Within revPBE+SOC, the (11-20) surface plane of niccolite (nickel arsenide) (7.3 Å slab) is found to have a work function Φ of 4.79 eV.

Within DFT (PBE), the (100) surface of CuIn2PS2 (I-4m2) (6.0 Å film) (remark: doubtful) is found to have a work function Φ of 4.52 eV.

The (11-20) surface of LuAuGe (P63mc) (8.7 Å film) was studied in DFT-LDA, where its work function Φ equals 4.30 eV.

Within DFT (PBE), a Zr3WRu2Si3(010) slab (Amm2, no. 38) (11.9 Å slab) is found to have a work function Φ of 3.92 eV.

Within DFT (PBE), the (10-10) surface of L11 PtCu (R-3m) (3.9 Å film) is found to have a work function Φ of 5.26 eV.

The (111) surface plane of Cu (copper) (Fm-3m, no. 225) (10.5 Å slab) was studied in DFT-LDA, where its work function Φ equals 5.21 eV. When the (111) surface of Cu (Fm-3m) is measured, the work function is 4.94 eV (fcc, (111) face, photoemission spectral width with He I).

a BaAlSi(11-20) slab (P-6m2, no. 187) (4.3 Å slab) was studied in DFT (PBEsol), where its work function Φ equals 3.10 eV.

a NiCu5(010) slab (C2/m, no. 12) (5.4 Å slab) was studied in DFT (PBEsol), where its work function Φ equals 4.84 eV.

a LaAu3(0001) slab (P63/mmc, no. 194) (4.7 Å slab) was studied in DFT (PBEsol), where its work function Φ equals 4.14 eV.

Within DFT (PBEsol), a TiTa(010) slab (Cmmm, no. 65) (6.9 Å slab) is found to have a work function Φ of 4.78 eV.

Within DFT-LDA, a sheet of TaNbS2Se2 (C2/m) (2 layers) is found to have a work function Φ of 5.28 eV.

Within r2SCAN meta-GGA, a TiTaGe2Si2(110) slab (F222, no. 22) (6.3 Å slab) is found to have a work function Φ of 4.73 eV.

The (110) surface of LiAg2Ga (Fm-3m) (4.5 Å film) was studied in DFT (PBE), where its work function Φ equals 3.76 eV.

Within r²SCAN+SOC, a Th2Al(101) slab (I4/mcm, no. 140) (13.5 Å slab) is found to have a work function Φ of 3.17 eV.

A sheet of YCl (R-3m) (1 layer) was studied in DFT (PBE), where its work function Φ equals 4.76 eV.

Within DFT (PBE), a (010) film of CoCuSi2 (about 11 Å thick (on the ordered crystal's own axes)) is found to have a work function Φ of 4.12 eV.